{"compound": "BaNi₂Sc₈O₁₅ (barium nickel scandium oxide)", "space_group": "Cmc2₁, No. 36", "method": "r²SCAN+U", "V/N [A^3/atom]": 12.0}
{"compound": "VScTe₂O₈", "space_group": "P2₁/c, No. 14", "observed": "volume = 13.98 Å³/atom (298 K, diffraction)", "method": "r²SCAN+rVV10", "V/N [A^3/atom]": 13.6}
{"compound": "Ti6ON2", "space_group": "P-31m", "method": "r2SCAN", "V/N [A^3/atom]": 12.2}
{"compound": "K₂SnO₃ (potassium tin oxide)", "space_group": "Cmc2₁, No. 36", "system": "no spin", "observed": "K2SnO3 (Pnma): volume = 17.66 Å³/atom (diffraction)", "method": "r²SCAN+rVV10", "V/N [A^3/atom]": 17.2}
{"compound": "Ga₂Ca₂SeS₄", "space_group": "P-3m1, No. 164", "method": "r²SCAN+rVV10", "V/N [A^3/atom]": 23.1}
{"compound": "Zn₃Sb₂ (zinc antimonide)", "space_group": "C2/m, No. 12", "method": "r2SCAN", "V/N [A^3/atom]": 25.3}
{"compound": "ZnSr₂GeSi₂", "space_group": "Pmm2, No. 25", "method": "r²SCAN+rVV10", "V/N [A^3/atom]": 23.3}
{"compound": "La₄Ti₃O₁₂ (lanthanum titanium oxide)", "space_group": "R-3, No. 148", "observed": "volume = 12.33 Å³/atom (diffraction)", "method": "PBEsol", "V/N [A^3/atom]": 12.1}
{"compound": "CuMgInTe3", "space_group": "C2221", "method": "HSE06", "V/N [A^3/atom]": 31.6}
{"compound": "Ga₂SnTe (gallium tin telluride)", "space_group": "I-42d, No. 122", "method": "HSEsol", "V/N [A^3/atom]": 29.1}
{"compound": "InSnS₃ (indium tin sulfide)", "space_group": "P-31m, No. 162", "method": "r²SCAN+rVV10", "V/N [A^3/atom]": 24.6}
{"compound": "Sc3In5", "space_group": "Cmmm", "method": "r2SCAN", "V/N [A^3/atom]": 22.5}
{"compound": "CaPbTi₂O₆ (calcium lead titanium oxide)", "space_group": "Amm2, No. 38", "method": "HSE06", "V/N [A^3/atom]": 12.9}
{"compound": "kappa-phase Mo₄Zr₉O₃", "method": "HSE06", "V/N [A^3/atom]": 17.0}
{"compound": "ScTe5", "space_group": "Cmcm", "method": "HSE06", "V/N [A^3/atom]": 35.6}
{"compound": "Th2Al2C3", "space_group": "Pnnm", "method": "PBEsol", "V/N [A^3/atom]": 15.4}
{"compound": "In₃SnO₆ (indium tin oxide)", "space_group": "R-3, No. 148", "method": "r2SCAN", "V/N [A^3/atom]": 13.5}
{"compound": "Os₂Si₃ (osmium silicide)", "space_group": "Pbcn, No. 60", "observed": "volume = 13.74 Å³/atom (diffraction)", "method": "r2SCAN", "V/N [A^3/atom]": 14.0}
{"compound": "CaHf₃N₄ (calcium hafnium nitride)", "space_group": "R-3m, No. 166", "method": "r2SCAN", "V/N [A^3/atom]": 12.2}
{"compound": "half-Heusler SnPdTi", "method": "r2SCAN", "V/N [A^3/atom]": 19.6}
{"compound": "Lu₃PtAl₃Ge₂ (lutetium platinum aluminum germanide)", "space_group": "P-62m, No. 189", "method": "r2SCAN", "V/N [A^3/atom]": 18.7}
{"compound": "Ca₅PN₅", "space_group": "Pbcm, No. 57", "method": "r2SCAN", "V/N [A^3/atom]": 14.5}
{"compound": "Sc₄GeS₂", "space_group": "R-3m, No. 166", "method": "r²SCAN+rVV10", "V/N [A^3/atom]": 19.9}
{"compound": "hcp Sc", "space_group": "P6₃/mmc, No. 194", "observed": "volume = 24.97 Å³/atom (diffraction)", "method": "r2SCAN", "V/N [A^3/atom]": 24.9}